Calculated properties

KTaO3 (Pm-3m), +2.4% uniaxial strain along [001]
functional: DFT-HSE06
calculated energy gap: 3.48 eV
experimental value: unstrained KTaO3 (cubic perovskite, Pm-3m): band gap 3.57 eV (electroreflectance)

RhW₄ (I4/m)
functional: SevenNet-l3i5 (machine-learned potential)
VRH shear modulus G: 78.67 GPa
VRH Young's modulus: 215.6 GPa
second-order elastic constant C11: 387.6 GPa
second-order elastic constant C12: 200.4 GPa
second-order elastic constant C13: 248.2 GPa
second-order elastic constant C33: 320.4 GPa

Pt₃Ru₆NbTa₂ (C2/m), P = 4 GPa
functional: DFT-r2SCAN
volume per atom: 14.6 Å^3/atom

lithium hydride (R3m), (0001) plane strained biaxially by -1.5%
functional: BEEF-vdW
volume per atom: 7.9 Å^3/atom
experimental value: unstrained LiH (Fm-3m): volume 8.16 Å³/atom (diffraction)

ordered Hf₀.₅Zr₀.₅O₂ (P2/c)
functional: PET-OMat-S (machine-learned potential)
average lattice thermal conductivity at 300 K: 11.39 W/(m K)
directionally averaged lattice thermal conductivity at 300 K without isotope scattering: 11.45 W/(m K)

AgBGeO₄ (I4̄)
functional: evGW0@PBEsol
calculated energy gap: 4.32 eV

VZr₅ (C2/m)
functional: DFT (LDA)
volume per atom: 19.9 Å^3/atom

In2Ge2O7 (Fd-3m)
functional: MACE-MPA-0 (machine-learned potential)
lowest zone-centre optic mode frequency (negative when imaginary): 29.91 cm^-1

AlSnSeS (Ima2)
functional: revTPSS
density of states within about 0.4 eV of the Fermi energy: 0.298 states/eV per atom

MoGa3 (Pm-3m)
functional: MN15-L
density of states within about 0.2 eV of the Fermi energy: 0.977 states/eV per atom
average band velocity magnitude at EF: 3.282 10⁵ m/s
maximum local spin moment: 0.012 Bohr magnetons

Na₂CsSbSeS₃ (Cm)
functional: DD-r2SCANH
calculated energy gap: 4.30 eV

ordered In₀.₇₅Ga₀.₂₅Sb (R3̄m)
functional: DFT-HSE06
E_form: 0.02 eV/atom